First-principles data

According to HSE06, a (001)-oriented tetragonal IrRh₂ surface (I4₁/amd, no. 141) (17.1 Å film) has a density of states N(E) averaged over approximately EF ± 0.2 eV of 0.925 states/eV per atom. According to r²SCAN, monoclinic InGa₃NAs₃ (Pm, no. 6) has a cell length a of 5.425 Å, a b of 3.861 Å and a unit cell dimension c of 7.876 Å. According to r²SCAN, monoclinic TaNb₇N₁₂ (Pm, no. 6) has a volume per atom of 10.0 Å^3/atom. According to HSE06, trigonal V₂W₅C₂N₅ (P3m1, no. 156) has a density of states N(E) averaged over approximately EF ± 0.4 eV of 0.257 states/eV per atom. At the PBEsol level, a (110)-oriented tetragonal Nb₅WMn₄ surface (P4/mmm, no. 123) (6.5 Å film) shows a magnetic moment of 0.39 μB per atom. At the PBEsol level, orthorhombic Rb₅Au₃O₂ (Pbam, no. 55) shows a volume per atom of 29.2 Å^3/atom. In the lab, Rb5Au3O2 (Pbam) shows a volume of 29.92 Å³/atom (diffraction). At the r²SCAN level, orthorhombic Cu₄Cd₂TiSnSe₄Te₄ (Amm2, no. 38) shows a formation energy of -0.44 eV per atom. At the r²SCAN level, a neutral Zn interstitial in Zn8SeTe7 (Cm) (32-atom cell) shows a max. displacement of host atoms of 0.133 Å. According to HSE06, trigonal MgPb₂Se₃ (P3̄m1, no. 164) has a volume per atom of 26.4 Å^3/atom. According to PET-OMAD-S (machine-learned potential), trigonal Sc₂AuGa₃ (P3m1, no. 156) has an elastic constant C44 of 63.18 GPa, a Poisson's ratio (Voigt–Reuss–Hill average) of 0.259, a polycrystalline longitudinal sound velocity of 4.621 km s⁻¹, a speed of sound (shear waves, polycrystal) of 2.636 km s⁻¹ and a Debye characteristic temperature from elastic data of 334.1 K. According to r²SCAN, a neutral cobalt antisite on the hafnium site in tetragonal Hf₂Co₆B (P4/mmm, no. 123) (36-atom cell) (remark: doubtful) has a density of states N(E) averaged over approximately EF ± 0.4 eV of 0.534 states/eV per atom, a spin polarization around the Fermi energy of -72.87 %, a net spin magnetization integrated over the cell of 16.92 μB and a maximum site-projected spin moment of 2.219 μB. At the r²SCAN level, the (10-10) surface of Sc3Ir2In3 (P-62m) (19.2 Å film) shows a mean NN distance of 2.765 Å, a vertical distance between the film's topmost and bottommost nuclei of 18.03 Å and a shortest nearest-neighbor distance of 2.568 Å. According to r²SCAN, a neutral Y vacancy in Mg2YPd4Sn (R-3m) (32-atom cell) has a mean radial shift ⟨Δr⟩ of the defect's first neighbours (negative if inward) of -0.017 Å and a max. displacement of host atoms of 0.145 Å. At the r²SCAN level, a (112̄0)-oriented hexagonal SrCuBi surface (P6̄m2, no. 187) (13.6 Å film) shows a density of states N(E) averaged over approximately EF ± 0.2 eV of 0.139 states/eV per atom. According to r²SCAN+rVV10, a neutral vacancy on the tungsten sublattice (site 2 of 2) in orthorhombic TiNbW₂N₄ (Pmm2, no. 25) (32-atom cell) has a density of states N(E) averaged over approximately EF ± 0.4 eV of 0.237 states/eV per atom. According to r²SCAN, indium substituting for gallium (4-fold site) in orthorhombic SrFeGa₄ (Pmma, no. 51) (1 in 16) has a cell length a of 7.881 Å, a b of 3.975 Å, a unit cell dimension c of 7.462 Å, an average distance from the dopant site to its 2 nearest neighbors of 2.525 Å and a per-atom volume change ΔV/V0 of 2.211 %. According to HSE06, a (010)-oriented monoclinic ZrNbNiP surface (P2₁/m, no. 11) (7.1 Å film) has a calculated energy gap of 0.00 eV. At the AM05+SOC level, Co substituting for Pd in PdCuGaO4 (Imma) (1 in 4) shows a net spin magnetization integrated over the cell of 0.950 μB, a maximum site-projected spin moment of 0.224 μB and a maximum absolute site-resolved orbital moment m_orb of 0.028 μB. At the HSE12 level, orthorhombic SrAlGaS₄ (I222, no. 23) shows a directionally averaged hole effective mass (harmonic mean) of 0.833 m0 and an energy of mixing ΔE_mix (reference states: SrAl₂S₄ and SrGa₂S₄, both in space group I422) of 0.745 meV per atom. At the r²SCAN+rVV10 level, a (100)-oriented tetragonal SrCo₂N₂ surface (I4/mcm, no. 140) (12.0 Å film) shows a calculated energy gap of 0.00 eV. According to r²SCAN, bromine substituting for oxygen in antiperovskite Ba₃SnO (1 in 8) has a substitutional energy of 3.40 eV. According to optB88-vdW, monoclinic SrLaO₄ (C2/m, no. 12) has a volume per atom of 16.2 Å^3/atom. According to LDA, the (001) surface of MoRu6Al5 (Immm) (12.7 Å film) has a density of states N(E) averaged over approximately EF ± 0.2 eV of 0.655 states/eV per atom. According to HSE06, monoclinic BeZnTe₂ (Cm, no. 8) has a calculated energy gap of 2.55 eV. At the r²SCAN+D3(BJ)-ATM level, silver substituting for platinum in monoclinic Sr₂CaPt₆PdB₂ (C2/m, no. 12) (1 in 18) (remark: doubtful: it includes the strain energy of another functional's geometry) shows a substitutional energy of 1.55 eV. According to HSE06, tetragonal Ba₅Zn₄Ga (P4/mmm, no. 123) (remark: doubtful: it includes the strain energy of another functional's geometry) has a formation energy of -0.18 eV per atom. At the HSE12 level, a neutral rhodium antisite on the copper site in tetragonal Ti₂MnRh₂CuGa₂ (P4̄m2, no. 115) (32-atom cell) shows a density of states N(E) averaged over approximately EF ± 0.4 eV of 0.223 states/eV per atom. At the PBEsol level, W substituting for Bi (next to 3 S) in Bi3Te2S (P-3m1) (4.17% W) (remark: doubtful: the moment doesn't fit the electron count, so bands are partly filled on this k-mesh) shows a net spin magnetization integrated over the cell of 2.333 μB and a maximum site-projected spin moment of 1.407 μB. At the r²SCAN+rVV10 level, triclinic BaRu₂O₈ (P1̄, no. 2) shows a density of states N(E) averaged over approximately EF ± 0.4 eV of 0.442 states/eV per atom, a spin polarization around the Fermi energy of 86.35 % and a maximum site-projected spin moment of 0.456 μB. At the LDA level, a neutral vacancy on the arsenic sublattice in monoclinic Ba₂HgAsBi (Cc, no. 9) (30-atom cell, from the pure elements) (remark: doubtful: it includes the strain energy of another functional's geometry) shows a defect formation enthalpy ΔHf of 2.40 eV. At the PBEsol level, triclinic VGaF₆ (P1̄, no. 2) shows a maximum site-projected spin moment of 1.841 μB. According to r²SCAN+SOC, hafnium substituting for zirconium in hexagonal Zr₃TiWSi₃ (P6̄c2, no. 188) (1 in 12) has a substitutional energy of 0.08 eV.